Calculated properties

[r²SCAN] wurtzite ZnTe, +3% (0001) biaxial strain: atomic volume = 29.7 Å³/atom; vs expt.: unstrained ZnTe (P63mc): volume 27.59 Å³/atom (diffraction)
[PET-MAD-S 1.6 (machine-learned potential)] CsKPdBr4 (Pmmm): atomic volume = 38.3 Å³/atom
[r²SCAN] Heusler Ni2MnSn: atomic volume = 13.6 Å³/atom; vs expt.: volume 13.91 Å³/atom (diffraction)
[AM05] Ni2AgCuAl2 (Amm2), +2.4% biaxial strain in the (001) plane: atomic volume = 15.5 Å³/atom
[PET-OMat-S (machine-learned potential)] Cd4S3Se (R-3m), at 1.5 gigapascals: atomic volume = 21.1 Å³/atom
[r2SCAN+rVV10+SOC] Cs2AgBiCl6 (Fm-3m), at 4 GPa: atomic volume = 27.9 Å³/atom; vs expt.: Cs2AgBiCl6 (Fm-3m) at ambient pressure: volume 31.43 Å³/atom (293 K, diffraction)
[rVV10] TeMo3O12 (Pm): atomic volume = 12.8 Å³/atom
[GGA-PBE] GeSi2O6 (C222), uniaxial strain ∥ [001]: +1.6%: atomic volume = 14.9 Å³/atom
[SCAN] ZrWC (P3m1): atomic volume = 14.3 Å³/atom
[SevenNet-l3i5 (machine-learned potential)] Cu2CdSnS4 (P-3m1), at 5 GPa: atomic volume = 21.8 Å³/atom
[GGA-PBEsol] Pt3PdSi2 (Amm2), +1% (010) biaxial strain: atomic volume = 14.4 Å³/atom
[GGA-PBEsol] Sr2ZrSnO6 (P4/m): atomic volume = 13.6 Å³/atom